[PBEsol] Y4BiAs3 (Pm-3m, no. 221): bulk modulus B = 75 GPa
[PBEsol] cubic Laves phase HfNi2: bulk modulus B = 197 GPa
[PBEsol] K3NaCl4 (Pm-3m, no. 221): bulk modulus B = 20 GPa
[PBE] rock-salt ZrN (Fm-3m): bulk modulus B = 250 GPa; vs measured: bulk modulus 216 GPa (single crystal, from measured single-crystal elastic constants)
[MACE-MPA-0+D3(BJ) (machine-learned potential)] GaBP2 (P3m1): bulk modulus B = 107 GPa
[LDA] rock-salt SrS (Fm-3m): bulk modulus B = 59 GPa; vs measured: bulk modulus 58 GPa
[r2SCAN] α-MoB2: bulk modulus B = 313 GPa; vs measured: bulk modulus 317 GPa (powder, synchrotron XRD in a diamond anvil cell to 32.1 GPa)
[PBEsol] wurtzite AlP: bulk modulus B = 87 GPa; vs measured: AlP (F-43m): bulk modulus 95 GPa
[PET-OMat-S (machine-learned potential)] AgMo3 (P4/mmm, no. 123): bulk modulus B = 160 GPa
[PET-OMAD-S (machine-learned potential)] LuZr2B6 (R-3m, no. 166): bulk modulus B = 229 GPa
[PET-OMAD-S (machine-learned potential)] CaCu2Si2 (I4/mmm, no. 139): bulk modulus B = 96 GPa; vs measured: bulk modulus 93 GPa
[PET-OMAD-S (machine-learned potential)] CaYGeH (P-6m2, no. 187): bulk modulus B = 55 GPa
[PET-OMAD-S+D3(BJ) (machine-learned potential)] KSnP (P6_3mc, no. 186): bulk modulus B = 34 GPa
[PBEsol] sphalerite ZnSe: bulk modulus B = 65 GPa; vs measured: bulk modulus 61.8 GPa
[PET-OMAD-S (machine-learned potential)] Cs2RbCl3 (P-3m1, no. 164): bulk modulus B = 18 GPa
[PBEsol] TaV2CN2 (P3m1, no. 156): bulk modulus B = 331 GPa